Rb2CrS3 [C2/c] by r2SCAN+rVV10 -> volume 27 Å³/atom
MnPt5In [P4/mmm] by DFT-r2SCAN -> volume 17 Å³/atom
ZnCdMg2O4 [Pmn2_1, orthorhombic] by DFT-r2SCAN -> volume 13 Å³/atom
Gd2SCl4 [C2/c] by DFT-r2SCAN -> volume 24 Å³/atom
two-layer pseudowollastonite (CaSiO3) [C2/c] by DFT-r2SCAN -> volume 13 Å³/atom; vs expt.: volume = 13.27 Å³/atom (diffraction)
Re7B3 [P63mc] by DFT-r2SCAN -> volume 12 Å³/atom
Mg2B2O5 [P-1] by DFT-r2SCAN -> volume 9 Å³/atom; vs expt.: volume = 9.57 Å³/atom (diffraction)
TiCrLiO4 [P4_322, tetragonal] by DFT-r2SCAN -> volume 10 Å³/atom
FeGa15Si8Te8 [C2] by r2SCAN+rVV10 -> volume 25 Å³/atom
Li2ZnSiTe4 [I-42m] by DFT-HSE06 -> volume 29 Å³/atom
Cd2GeO4 [Pnma, orthorhombic] by r2SCAN+rVV10 -> volume 16 Å³/atom; vs expt.: volume = 13.54 Å³/atom (diffraction)
B2CS [I-42d, tetragonal] by r2SCAN+rVV10 -> volume 9 Å³/atom
Os3Si [P4/mmm] by DFT-r2SCAN -> volume 13 Å³/atom
Ti2Si2O7 [C2/m, monoclinic] by r2SCAN+rVV10 -> volume 11 Å³/atom
Ca4Cd3Pb [I4/mmm] by r2SCAN+rVV10 -> volume 28 Å³/atom
cubic ZrO2 [Fm-3m, cubic] by r2SCAN+rVV10 -> volume 11 Å³/atom; vs expt.: volume = 10.99 Å³/atom (diffraction)
TiCrC2 [P63/mmc] by DFT-r2SCAN -> volume 9 Å³/atom
Os2TaTi [Fm-3m, cubic] by DFT-r2SCAN -> volume 15 Å³/atom
Ag13Zn2 [C2/m] by DFT-r2SCAN -> volume 17 Å³/atom
Mo3N2 [Immm, orthorhombic] by r2SCAN+rVV10 -> volume 11 Å³/atom
orthorhombic LaGaO3 [Pnma] by DFT-r2SCAN -> volume 12 Å³/atom; vs expt.: volume = 11.74 Å³/atom (diffraction)
TiSe5 [Cmcm, orthorhombic] by r2SCAN+D4 -> volume 25 Å³/atom
V3Mn2O8 [C2/m, monoclinic] by r2SCAN+U -> volume 11 Å³/atom
Bi7Ge8SbTe20 [P3m1, trigonal] by r2SCAN+D4 -> volume 31 Å³/atom
In3SbSe2 [I4/mmm, tetragonal] by r2SCAN+rVV10 -> volume 26 Å³/atom
MgAg2GeS4 [I-4, tetragonal] by r2SCAN+rVV10 -> volume 22 Å³/atom
SnNiCu2O4 [P2/m, monoclinic] by DFT-r2SCAN -> volume 12 Å³/atom
Bi4Au3Nd3 [I-43d, cubic] by HSE06+D3 -> volume 25 Å³/atom
TaZrB4 [P6/mmm, hexagonal] by DFT-r2SCAN -> volume 10 Å³/atom
MnBi8Sb3S16Br4 [P-1, triclinic] by r2SCAN+rVV10 -> volume 24 Å³/atom
ScSb3Te6 [R-3m, rhombohedral] by r2SCAN+rVV10 -> volume 32 Å³/atom
Ti7HfPb24O40 [P1, triclinic] by r2SCANh -> volume 18 Å³/atom